Computed values

At the PET-OMAD-S (machine-learned potential) level, stannite Cu$_2$ZnGeTe$_4$ (-0.5% (110) biaxial strain) shows an atomic volume of 27 Å3/atom. According to HSE06, SrB2PtO6 (space group R-3) (-1.2% biaxial strain in the (0001) plane) has an atomic volume of 11 Å3/atom. According to r2SCAN, MgZn$_2$ (space group C2/c) has an atomic volume of 16 Å3/atom. Experimentally, MgZn2 (P63/mmc) has a volume of 16.23 Å³/atom (diffraction). At the PBEsol level, Pt4CuAl3 (space group Pmmm) (at 1.5 GPa) shows an atomic volume of 14 Å3/atom. At the HSE06 level, Ba$_2$Bi$_2$O$_5$ (space group Ima2) shows an atomic volume of 20 Å3/atom. At the PBEsol level, WCoNiCu (space group Pmmm) shows an atomic volume of 12 Å3/atom. At the MACE-MPA-0 (machine-learned potential) level, ZrNb2SiC4 (space group P3m1) shows an atomic volume of 14 Å3/atom. According to PBEsol, SiPd2 (space group I4/mmm) has an atomic volume of 14 Å3/atom. As measured, SiPd2 (P-62m) has a volume of 13.94 Å³/atom (diffraction). According to r2SCAN, Ag2InF5 (space group Cmcm) (+0.5% biaxial strain in the (010) plane) has an atomic volume of 17 Å3/atom. According to GFN1-xTB (tight binding), B$_2$NAs (space group Cm) has an atomic volume of 10 Å3/atom. According to PBEsol, NaCuZrTe$_3$ (space group Cmcm) has an atomic volume of 26 Å3/atom. At the PBEsol level, PbHgS$_2$ (space group C2/m) shows an atomic volume of 23 Å3/atom.